Simulation summary

CuCl3 (C2/m), -1.2% uniaxial strain along [001] | HSE06+D3(BJ) | max. atomic spin moment ms 0.776 μB
Sr2FeNbO6 (strontium iron niobate) (Fm-3m) | r2SCAN+SOC (remark: not the ground state) | max. atomic spin moment ms 4.131 μB | maximum absolute local orbital moment 0.012 μB
pyrophanite (manganese metatitanate) | SCAN | max. atomic spin moment ms 4.442 μB [measured: ordered moment 4.55 μB (powder, for Mn, 4.2 K, neutron diffraction)]
MnO (manganous oxide) (Cmc21) | vdW-DF-cx | max. atomic spin moment ms 4.201 μB [measured: MnO (phase not stated): ordered moment 4.58 μB (for Mn, type-II antiferromagnetic phase)]
Rb2VF4 (I4/mmm) | HISS | max. atomic spin moment ms 2.458 μB
VInSbF6 (P3) | LDA+U | max. atomic spin moment ms 2.615 μB
cubic double perovskite Sr2MnWO6 (Fm-3m) | PBEsol+U+SOC | max. atomic spin moment ms 4.555 μB | maximum absolute local orbital moment 0.010 μB [measured: Sr2MnWO6 (P21/c): ordered moment 4.54 μB (for Mn, 2.4 K, neutron powder diffraction)]
spinel nickel orthogermanate, -1% biaxial strain in the (001) plane | r2SCAN+rVV10 | max. atomic spin moment ms 1.672 μB | total energy per atom referenced to zero strain 2.070 meV per atom | mean in-plane stress σ∥ (positive = tensile) -3.415 GPa [measured: unstrained Ni2GeO4 (spinel, Fd-3m): ordered moment 2.2 μB (for Ni, neutron diffraction)]
FeLa2TiO6 (P21/c) | r²SCAN | max. atomic spin moment ms 3.557 μB
Ba2MnTeO6 (Fm-3m), -0.75% biaxial strain in the (001) plane | r²SCAN (remark: not the ground state) | max. atomic spin moment ms 4.333 μB | total energy per atom referenced to zero strain 0.989 meV per atom | mean in-plane stress σ∥ (positive = tensile) -1.548 GPa [measured: unstrained Ba2MnTeO6 (Fm-3m): ordered moment 4.34 μB (for Mn, 2.1 K, neutron powder diffraction)]
CsLiMnTe2 (I-4m2), +1.6% biaxial strain in the (001) plane, other dimensions held | GGA-PBEsol (remark: not the ground state) | max. atomic spin moment ms 4.361 μB | total energy per atom referenced to zero strain 2.604 meV per atom | mean in-plane stress σ∥ (positive = tensile) 0.812 GPa
LaY5Mo2O12 (P1) | WC | max. atomic spin moment ms 2.342 μB
Gd2O2S (gadox) (P-3m1), on the lattice of Er2O2S | r2SCAN+SOC | max. atomic spin moment ms 6.724 μB | maximum absolute local orbital moment 0.005 μB [measured: unstrained Gd2O2S (P-3m1): ordered moment 6.78 μB (powder, for Gd, 1.8 K, magnetisation plateau above 12 T)]
VClBr3 (Pmn21), at 4 GPa | SCAN+rVV10 | max. atomic spin moment ms 1.070 μB
Mn6SSe2Te3 (Pm), on the lattice of Mg6SSe2Te3 | HISS | max. atomic spin moment ms 4.674 μB
CuNiO2 (C2/m), -0.5% biaxial strain in the (001) plane | r²SCAN (remark: doubtful) | max. atomic spin moment ms 1.552 μB | total energy per atom referenced to zero strain 0.445 meV per atom | mean in-plane stress σ∥ (positive = tensile) -1.511 GPa
Fe2P2O7 (iron(II) diphosphate) (C2/m) | rev-vdW-DF2 | max. atomic spin moment ms 3.596 μB
NiSnF6 (R-3), at 5 GPa | HSE | max. atomic spin moment ms 1.805 μB
Hf2ZrVN4 (P4mm) | GGA-PBEsol (remark: not the ground state; doubtful) | max. atomic spin moment ms 0.915 μB
BaMnWO6 (P312) | PBEsol+U | max. atomic spin moment ms 3.103 μB
KCoO2 (P4/nmm), +2% biaxial strain in the (001) plane | r²SCAN (remark: not the ground state) | max. atomic spin moment ms 2.793 μB | total energy per atom referenced to zero strain 6.732 meV per atom | mean in-plane stress σ∥ (positive = tensile) 3.684 GPa
CaMnCr4Se8 (F-43m), +1% uniaxial strain along [111], other dimensions held | LDA | max. atomic spin moment ms 4.661 μB
VGeO4 (I-4), -3% uniaxial strain along [001], other dimensions held | MS-PBEl | max. atomic spin moment ms 0.949 μB
PbRuTeO6 (P312), -2% biaxial strain in the (0001) plane | LDA | max. atomic spin moment ms 1.351 μB
ordered CrIn0.5Ga0.5O4 (Imm2) | HISS | max. atomic spin moment ms 1.129 μB
ErAlO3 (R-3c) | HSE | max. atomic spin moment ms 2.964 μB
SnVGe2 (Pmc21), on the lattice of SnSiGe2 | PBEsol+SOC | max. atomic spin moment ms 0.938 μB | maximum absolute local orbital moment 0.033 μB
PrNiSi2 (Amm2) | r²SCAN | max. atomic spin moment ms 2.078 μB
Na2MnSnS4 (I-4), +1% biaxial strain in the (001) plane | SCAN+rVV10 | max. atomic spin moment ms 4.373 μB
MnGa2 (P6/mmm) | r²SCAN (remark: doubtful) | max. atomic spin moment ms 4.075 μB
NaMnSb (P4/nmm) | HSE | max. atomic spin moment ms 4.597 μB [measured: ordered moment 4.08 μB (PbFCl type, for Mn, extrapolated to 0 K)]
Rb3Cr3Se5S (Cm) | LDA | max. atomic spin moment ms 3.025 μB